Benchmark for Pr6Fe13Pb (I4/mcm)

### Volume
| source | value | notes |
|---|---|---|
| expt. | 19.35 Å³/atom | diffraction |
| r2SCAN meta-GGA | 19.93 Å³/atom | calculated |